DFT results

In experiments on In0.8Ga0.2P (alloy, F-43m), the band gap is 1.54 eV (single crystal, 300 K, direct, absorption).
Task: estimate the HSE06+D3(BJ)-ATM result for rhombohedral ordered In$_{0.8}$Ga$_{0.2}$P (space group R3m).
Answer: calculated band gap 1.29 eV

Task: estimate the SevenNet-0 (machine-learned potential) result for the point defect S$_{\mathrm{Co}}^{×}$ in costibite (CoSbS) (24-atom cell, from the pure elements).
Answer: defect formation energy 0.98 eV

Task: estimate the MACE-MPA-0 (machine-learned potential) result for tetragonal VNbO$_4$ (space group P$\bar{4}$2$_1$m).
Answer: volume 11.7 Å³ per atom

Task: estimate the PBE result for the (110) facet of cubic AgSe (space group F$\bar{4}$3m) (6.2 Å film).
Answer: calculated band gap 0.00 eV

Q: What does PBEsol give for the (10$\bar{1}$1) facet of rhombohedral GeP$_3$ (space group R$\bar{3}$m) (15.4 Å film)?
A: The mean distance to the nearest neighbour is 2.286 Å, the distance between the film's outermost nuclei is 12.76 Å and the shortest distance between two atoms is 2.213 Å.

Task: estimate the PBEsol result for monoclinic LiGaSeS (space group Cm).
Answer: shear modulus (Hill average) 16.13 GPa, Young's modulus (Hill average) 42.63 GPa, highest zone-centre vibration of the computed cell 498.0 cm⁻¹, energy of mixing from LiGaS2 and LiGaSe2 in the R3m structure 3.717 meV/atom, Poisson's ratio (Hill average) 0.322 and longitudinal speed of sound in a polycrystal 4.112 km/s

When InTe (P63/mmc) is measured, the band gap is 2.1 eV (film, 1 layer, scanning tunnelling spectroscopy).
Q: What does PBE+D3(BJ) give for an ultrathin sheet of hexagonal InTe (space group P6$_3$/mmc) (1 layer)?
A: The calculated band gap is 1.60 eV.

Task: estimate the r²SCAN result for the (010) facet of orthorhombic Cd$_2$ZnSeTe$_2$ (space group Imm2) (10.9 Å film).
Answer: surface energy 0.31 J/m²

In the lab, SiO2 (amorphous) shows an ionisation energy of 9.4 eV.
Task: estimate the PBEsol result for the (0001) surface of α-quartz SiO2 (space group P3221) (9.1 Å film).
Answer: ionization potential 8.37 eV

Task: estimate the r²SCAN result for the (100) facet of tetragonal WO$_3$ (space group P4/ncc) (7.9 Å film).
Answer: ionization potential 8.93 eV

Q: What does PBEsol give for the (100) facet of orthorhombic LiTaO$_3$ (space group Cmcm) (6.6 Å film)?
A: The mean distance to the nearest neighbour is 1.875 Å, the distance between the film's outermost nuclei is 6.086 Å and the shortest distance between two atoms is 1.832 Å.

In experiments on bulk ZnGeN2 (Pna21), the band gap is 3.3 eV (approximate value).
Q: What does LDA+U give for the (11$\bar{2}$0) facet of rhombohedral ZnGeN$_2$ (space group R3m) (8.1 Å film)?
A: The calculated band gap is 0.49 eV.